First-principles data

| Formula | Space group | Case | Method | Remark | Work function Φ [eV] | observed |
|---|---|---|---|---|---|---|
| trigonal VSe2 | No. 164 | freestanding sheet, number of layers: 3 | PBE+D3(BJ) | not the ground state | 5.0 | VSe2 (P-3m1): work function 5 eV (film, 1 layer, 300 K, synchrotron photoemission) |
| orthorhombic Ta2WMo3(010) | No. 38 | 9.2 Å thick film | DFT (PBE) | - | 4.6 | - |
| orthorhombic CoAgSn2(010) | No. 31 | 13.8 Å thick film | r2SCAN meta-GGA | - | 4.6 | - |
| monoclinic TiGeSi(001) | No. 15 | 8.7 Å thick film | DFT (PBE) | - | 3.8 | - |
| Au3Bi | Pmmn | (001) surface, 12.3 Å film | PBE+D4 | - | 4.2 | - |
| C54 TiSi2 | Fddd | (001) surface, 4.3 Å film | WC | - | 4.0 | TiSi2 (Fddd): work function 4 eV |
| rhombohedral B2NP(11-20) | No. 160 | 10.1 Å thick film | DFT (PBEsol) | - | 4.8 | - |
| orthorhombic WNbO4(010) | No. 65 | 14.1 Å thick film | DFT (PBE) | - | 4.9 | - |
| tetragonal LaCu2Si2(100) | No. 139 | 6.2 Å thick film | r2SCAN meta-GGA | - | 3.9 | - |
| HfZrS2Te2 | - | freestanding sheet | DFT (PBEsol) | - | 5.1 | - |
| orthorhombic HfPtSi(001) | No. 62 | 11.3 Å thick film | revPBE | - | 4.0 | - |
| hexagonal NbSi2(0001) | - | 8.8 Å thick film | r2SCAN meta-GGA | - | 4.0 | NbSi2 (P6222): work function 4.18 eV (298 K) |